Calculated properties

orthorhombic O1 S1 Sn1 (space group Pna21) by GGA-PBE → volume 18.4 Å3/atom
wurtzite ZnO (space group P63mc), (10-10) surface, 11.2 Å film by HSE06@PBE → E_vac − E_CBM 4.78 eV [experiment: electron affinity 4.6 eV ((10-10) face)]
monoclinic O6 Th1 Ti2 (space group C2/c), manganese incorporated on the titanium sublattice, site fraction 1/8 by r²SCAN → length of lattice vector a 10.84 Å, b-axis lattice constant 8.566 Å, c lattice constant 5.178 Å, average of the 6 shortest interatomic distances from the doping site 1.899 Å, ΔV_atom/V_atom -0.629 %
NiCu (space group P4/nmm), (001) surface, 21.1 Å film by WC (remark: doubtful: it includes the strain energy of another functional's geometry) → E_surf 1.92 J m⁻²
hexagonal Al1 C4 Nb6 Si1 (space group P-6m2) by GGA-PBEsol → length of lattice vector a 3.106 Å, c lattice constant 18.62 Å
tetragonal Bi3 Br4 O4 Sb1 (space group I4mm) by PBE+D3(BJ) → bulk modulus B0 40 GPa
cubic InN(110) slab, 7.1 Å thick layer by GGA-PBE → VBM depth below vacuum 5.26 eV
rhombohedral O1 S1 Sr2(11-20) slab (space group R-3m), 5.9 Å thick layer by LDA → VBM depth below vacuum 3.49 eV